Within LDA, rhombohedral zinc fluorotitanate (R-3, No. 148) is found to have a volume of 11.9 Å³/atom. Within r²SCAN, rhombohedral Ga3Al3B2Sb8 (R3m, No. 160) is found to have a volume of 26.4 Å³/atom. rhombohedral Mg3Cu3Ge (R-3m, No. 166) was studied in r²SCAN, where its volume equals 16.4 Å³/atom. Within GFN1-xTB (tight binding), tetragonal InB3N4 (P-4m2, No. 115) is found to have a volume of 8.4 Å³/atom. tetragonal silver aluminium oxide (I-42d, No. 122) was studied in r²SCAN+D4, where its volume equals 12.5 Å³/atom. As measured, AgAlO2 (P63/mmc) has a volume of 11.09 Å³/atom (diffraction). Li2SnGeSe3S (Cm) was studied in GGA-PBEsol, where its volume equals 22.8 Å³/atom. Within r²SCAN, Ni7Cu (Fm-3m) is found to have a volume of 10.6 Å³/atom. Within PET-MAD-S 1.6 (machine-learned potential), orthorhombic Ta3Ge4Si2 (C222, No. 21) is found to have a volume of 15.4 Å³/atom. trigonal NaInS2 (P3m1, No. 156) was studied in PET-MAD-S 1.6 (machine-learned potential), where its volume equals 23.2 Å³/atom. Measurements on NaInS2 (R-3m) find a volume of 20.76 Å³/atom (diffraction). hexagonal ordered W0.75Mo0.25N (P-6m2, No. 187) was studied in SOGGA11, where its volume equals 10.1 Å³/atom. Within PET-OMat-S (machine-learned potential), YRh3Al2 (P6/mmm) is found to have a volume of 17.0 Å³/atom. Within rMS-RPBEl, GeO (P213) is found to have a volume of 15.2 Å³/atom. monoclinic TeAsI (P2_1/m, No. 11) was studied in r²SCAN+D3(BJ), where its volume equals 33.0 Å³/atom. cubic Ba2CdH6 (Fm-3m, No. 225) was studied in GGA-PBEsol, where its volume equals 14.3 Å³/atom. Within N12, cubic red copper oxide (Pn-3m, No. 224) (+0.75% uniaxial strain parallel to [111]) is found to have a volume of 12.8 Å³/atom. When unstrained Cu2O (Pn-3m) is measured, the volume is 12.96 Å³/atom (diffraction). trigonal dilanthanum trisulfide (P-3m1, No. 164) was studied in r²SCAN, where its volume equals 26.9 Å³/atom. Experiment gives La2S3 (Pnma) a volume of 25.78 Å³/atom (diffraction). tetragonal CsKPdH2 (I4mm, No. 107) was studied in r²SCAN, where its volume equals 24.5 Å³/atom. Within GGA-PBEsol, trigonal Ga6N5P (P31m, No. 157) is found to have a volume of 12.6 Å³/atom. orthorhombic LaYGaSn (Amm2, No. 38) was studied in LDA, where its volume equals 26.4 Å³/atom. Within HSE06, orthorhombic BaMgSe2 (Cmcm, No. 63) is found to have a volume of 29.7 Å³/atom. Within LDA, tetragonal Y3NbRu4 (P4/mmm, No. 123) is found to have a volume of 17.6 Å³/atom. Within r²SCAN+SOC, TiIrRhSn (I-4m2) is found to have a volume of 15.6 Å³/atom. Within SCAN+rVV10, tetragonal Cs2RbTlCl4 (I4/mmm, No. 139) is found to have a volume of 37.6 Å³/atom. rhombohedral Ga2AlB2N5 (R3m, No. 160) was studied in GGA-PBEsol, where its volume equals 9.0 Å³/atom. rhombohedral Pd3In2S2 (R-3m, No. 166) was studied in GGA-PBEsol, where its volume equals 18.4 Å³/atom. Within HSE06+D3(BJ), GaSnSe3 (P-31m) (+1.5% biaxial strain in the (0001) plane) is found to have a volume of 25.0 Å³/atom. Within PET-OMat-S (machine-learned potential), orthorhombic Ba3SSe2 (Immm, No. 71) is found to have a volume of 36.1 Å³/atom. Within MS2, InAl2PAs2 (I-4m2) (at 2 GPa) is found to have a volume of 23.0 Å³/atom. tetragonal WCuAl2 (P4/mmm, No. 123) was studied in EAM (force field) (remark: doubtful: it relaxed to a cell whose proportions differ from the given one's by over 8%), where its volume equals 15.4 Å³/atom. Within HSEsol, cubic ordered Hf0.5Zr0.5Pd2 (F-43m, No. 216) is found to have a volume of 16.7 Å³/atom. Within MACE-MPA-0 (machine-learned potential), hexagonal YCuGe (P6_3mc, No. 186) is found to have a volume of 19.2 Å³/atom. Within PET-OMAD-S (machine-learned potential), tetragonal BaMgIn3 (I-4m2, No. 119) is found to have a volume of 28.5 Å³/atom.